DFT results

LAK run on Ta2NbCN2 (Pm) finished: density of electronic states g(E) within roughly 0.2 eV on either side of the Fermi level = 0.209 states/eV per atom
PBEsol run on Ru2Co (P-3m1) finished: net magnetization = 0.42 μB per atom
PBEsol run on marcasite-type RuSb2 (Pnnm), +0.75% biaxial strain in the (100) plane finished: lowest zone-center optical phonon frequency (negative if imaginary) = 88.63 cm^-1
PBE run on CaTiMoO6 (P312), under uniaxial strain of +2% in the [0001] direction, other dimensions fixed finished: calculated band gap Eg = 2.60 eV
LDA run on SnGe (P63mc) finished: volumetric mass density = 5.759 g/cm3, average nearest-neighbor distance = 2.613 Å, a = 4.263 Å, length of lattice vector c = 7.012 Å, minimum distance from Sn to any other atom = 2.613 Å
r²SCAN run on Co3CdN (Pm-3m) finished: volume per atom = 11.2 Å³/atom; vs measured: volume = 11.34 Å³/atom (diffraction)
PBEsol run on CsCl-type LaZn finished: volume per atom = 25.1 Å³/atom; vs measured: volume = 26.37 Å³/atom (diffraction)
LDA run on Fe3Co3Si2 (R3m) (remark: doubtful) finished: density of electronic states g(E) within roughly 0.2 eV on either side of the Fermi level = 0.366 states/eV per atom, spin polarization near the Fermi level = 16.55 %